ScFeCaO4 [P2_1/m], gap: HSE06, wavelength: 193, thickness: 500 by an independent-particle absorption spectrum (r2SCAN+U, shifted to HSE06's gap) → calculated optical absorption edge minus bandgap 0.48 eV, n(193 nm) 2.26, birefringence at 193 nm 0.272
MoNbO4 [P2_12_12_1], gap: own, wavelength: 589, thickness: 30 by r2SCAN+U → calculated optical absorption edge minus bandgap 0.03 eV, calculated Kane energy at the minimum direct band gap 0.10 eV, n(589 nm) 2.58, birefringence at 589 nm 0.166
In2Te3Se2 [Cm] by an independent-particle absorption spectrum (r2SCAN+rVV10, shifted to HSE06's gap) → calculated optical absorption edge minus bandgap 0.16 eV, birefringence at 589 nm 1.579, n(589 nm) 4.44
SiC [P6_222], gap: HSE06, wavelength: 589, thickness: 500 by an independent-particle absorption spectrum (r2SCAN, shifted to HSE06's gap) → calculated optical absorption edge minus bandgap 2.38 eV, n(589 nm) 3.18, birefringence at 589 nm 0.013; vs measured: SiC (4H, P63mc): refractive index 2.712; SiC (6-layer polytype, P63mc): size of the birefringence 0.043 (at 589 nm, Thibault's sodium-light value)